r2SCAN gives CuPS [Pnma] a ΔE_f of -0.3 eV/atom.
PBE gives Mg2Ta2Ru3Pt intermetallic [Pn-3m] a ΔE_f of -0.5 eV/atom.
r2SCAN predicts that the lead sulfide PbS [P2_1/m] has a ΔE_f of -0.5 eV/atom. In experiments on PbS (Fm-3m), the formation enthalpy is -100 kJ/mol (298 K).
PBE gives the magnesium silicide Mg2Si [Cmcm] a ΔE_f of 0.1 eV/atom. As measured, Mg2Si (cubic, Fm-3m) has a formation enthalpy of -0.2197 eV/atom.
r2SCAN gives BaCd2Sn2 intermetallic [I4/mmm] a ΔE_f of -0.5 eV/atom.
r2SCAN+rVV10 gives the potassium tungsten selenide KW3Se3 [P6_3/m] a ΔE_f of -0.6 eV/atom.
r2SCAN predicts that the sodium lithium nitride NaLi2N [R-3m] has a ΔE_f of -0.2 eV/atom.
r2SCAN predicts that Rh2IrO6 [P42/mnm] has a ΔE_f of -1.0 eV/atom.
r2SCAN gives the sodium titanium oxide Na2Ti6O13 [C2/m] a ΔE_f of -3.2 eV/atom. Experimentally, Na2Ti6O13 (C2/m) has a formation enthalpy of -3.12 eV/atom (powder, 298.15 K, hydrofluoric acid solution calorimetry).
r2SCAN predicts that YSiTe3 [P2_1/c] has a ΔE_f of -0.9 eV/atom.
r2SCAN gives VMnSb4 [I422] a ΔE_f of 0.0 eV/atom.
r2SCAN predicts that ScCsP2O7 [P312] has a ΔE_f of -2.8 eV/atom.